Computed values

* hexagonal BaLu$_{2}$Ti in P-6m2: PBE (remark: doubtful: it includes the strain energy of another functional's geometry) E$_{f}$ 0.36 eV/atom
* monoclinic ScAlO$_{3}$ in Cm, -2.4% uniaxial deformation along [100]: rigid-ion Morse (force field) atomic volume 10.5 Å³/atom; vs experiment: unstrained ScAlO3 (Pnma): volume = 9.30 Å³/atom (283 K, diffraction)
* tetragonal ZnGeO$_{2}$ in P4/nmm: vdW-DF-C09 DOS near E$_{F}$ (about ±0.2 eV) 0.150 states/eV per atom
* PbBr$_{2}$, isolated sheet: HSE06@PBE conduction band minimum below the vacuum level 3.92 eV
* MgZnO2 in P3m1, P3m1 order with 33% unlike pairs: HSE06@PBE computed bandgap 3.43 eV; vs experiment: Mg0.5Zn0.5O (alloy): band gap = 4.5 eV (film)
* trigonal ordered YSc$_{1.5}$In$_{0.5}$N$_{3}$ in P3m1: PBEsol electron band mass 0.31 m_e
* cubic BaTaO$_{3}$ in Pm-3m, ε$_{biax}$ = +1.5% in the (111) plane: PET-OMAD-S (machine-learned potential) atomic volume 13.7 Å³/atom
* monoclinic Sr$_{4}$MnFeO$_{6}$ in Cc: r2SCAN largest on-site spin moment 4.230 Bohr magnetons
* Co in Fm-3m: r2SCAN net magnetic moment μ 1.84 μ_B/atom; vs experiment: saturation moment per atom = 1.7 μB (fcc, approximate value)
* hexagonal SmCrGe$_{3}$ in P6$_{3}$/mmc: PBE lattice constant a 6.129 Å, c 5.704 Å
* V2MnNi in P4/mmm: SevenNet-l3i5 (machine-learned potential) (remark: without LO-TO splitting) highest Γ-point phonon frequency 263 cm^-1
* trigonal ordered In$_{0.25}$Ga$_{0.75}$S in P3m1, keeping the InGa$_{3}$Se$_{4}$ lattice: rVV10 (remark: without LO-TO splitting) highest Γ-point phonon frequency 295 cm^-1
* monoclinic Au$_{2}$CuSn$_{3}$ in Cm: r2SCAN atomic volume 21.6 Å³/atom
* hexagonal MgZnGeSb$_{2}$ in P-6m2, at a pressure of 0.5 GPa: r2SCAN atomic volume 26.1 Å³/atom
* trigonal ordered CdS$_{0.875}$Se$_{0.125}$ in P3m1: PBE0@PBE computed E$_{g}$^dir 2.469 eV
* tetragonal BaNi$_{2}$PAs in P4mm, spin-polarized, FM: WC computed bandgap 0.00 eV